According to r2SCAN, a free-standing 2D crystal of Hg6TeS3Se2 (+1.6% in-plane biaxial strain) (remark: doubtful) has an ionization energy of 5.6 eV.
At the r2SCAN level, Ta2InAlO8 (Cm) shows a volume of 13 Å³ per atom.
At the RPA@r²SCAN level, OF2 (Pnma) shows a formation energy of 0.1 eV per atom.
At the PBEsol level, GaPtV (Cmcm) (-1.5% [010] uniaxial strain) shows a lattice constant a of 4.357 Å, a lattice constant b of 7.423 Å, a lattice constant c of 5.258 Å, a density of 12.33 g/cm³, a mean distance to the nearest neighbour of 2.533 Å and a shortest distance from Pt to its first shell of neighbours of 2.485 Å.
According to r2SCAN, SrGe5Te6 (C2/m) has a formation energy of -0.3 eV per atom.
At the SCC-DFTB+LJ (tight binding) level, C28H22O2S4 (P21/c) (at p = 1 GPa) shows an electron effective mass of 5.01 electron masses.
According to SevenNet-0+D3(BJ) (machine-learned potential), ZnLiNaTe2 (P3m1) has a formation energy of -0.8 eV per atom.
At the LAK level, GaInCdGeN4 (I-4) (-2% [100] uniaxial strain) shows an electron effective mass of 0.14 electron masses.
According to MACE-MPA-0 (machine-learned potential), Fe2Ir5 (Immm) (remark: not the ground state) has a shear modulus (Hill average) of 172.2 GPa, a Young's modulus (Hill average) of 436.6 GPa, a Poisson's ratio (Hill average) of 0.268, a longitudinal speed of sound in a polycrystal of 5.430 km/s, a transverse speed of sound in a polycrystal of 3.058 km/s and an elastic Debye temperature of 422.1 K.
At the r2SCAN level, La6SbPO6 (Cm) shows a volume of 21 Å³ per atom.
At the rVV10 level, C6H8In2O4 (P-1) shows an electron effective mass of 0.69 electron masses.
At the PBEsol level, TiCr2CoSe6 (R3) shows a density of states within about 0.2 eV of the Fermi level of 0.537 states/eV per atom, a spin polarisation near the Fermi level of -30.40 % and a largest spin moment on one atom of 2.552 μB.
At the HSE06 level, AuCoO2 (R-3m) shows a calculated smallest direct gap of 2.380 eV.
According to HSE06, DyCsSe2 (R-3m) (on the lattice of DyTlSe2) has a largest spin moment on one atom of 4.904 μB.
According to r²SCAN+rVV10+SOC, CdIn6Sr2 (P-3m1) has a calculated band gap of 0.0 eV.
At the PBEsol level, FeAl (iron monoaluminide) (Pnma) shows a formation energy of -0.3 eV per atom. In experiments on FeAl (Pm-3m), the formation enthalpy is -50 kJ/mol (thermochemical measurement).